Calculated properties

compound	space group	system	functional	theoretical band gap [eV]	measured
TiAl2	P6422	-	HSE06	0.00	-
Si3Ge5	R3m	-	evGW0@r2SCAN	0.95	-
C₂₀H₁₄N₄	P1̄, no. 2	-	PBEsol+D3(BJ)	1.97	-
TaP (tantalum phosphide)	I4₁md, no. 109	-	HISS+SOC	0.00	band gap 0 eV (metallic, no gap)
C₆H₄BBrO₂	C2/c, no. 15	-2.25% biaxial strain in the (001) plane	DD-r2SCANH	6.38	-
VPt₃	P6₃/mmc, no. 194	spins alternating (0001) planes	TASK	0.00	-
Ti2CoNiSi2	R3m	-	OFR2	0.00	-
K2CdSiTe4	Fmm2	+1.5% biaxial strain in the (010) plane	DD-PBE0+SOC	1.36	-
PtTi	C2/m	-	HSE06	0.00	-
C₄H₄GaI₃N₂	P1̄, no. 2	-1.2% biaxial strain in the (010) plane	HISS+SOC	3.56	-
cubic titanium carbide	-	+1% uniaxial strain along [110]	HSE06	0.00	-
Ag₂AuSb₄	C2/m, no. 12	-1% biaxial strain in the (001) plane	HSE06	0.00	-
Bi4SSeTe4	Cm	-	HSE06+D3(BJ)	1.12	-
cubic lead zirconate	Pm3̄m, no. 221	-	PBEsol	2.32	-
LaTaO₄ (lanthanum tantalate)	I4₁/a, no. 88	at 15 GPa	HSE06	6.22	-
HfZr₂Pt₄Ge₄	Immm, no. 71	on the lattice of HfZr2Ni4Ge4	HSE06	0.00	-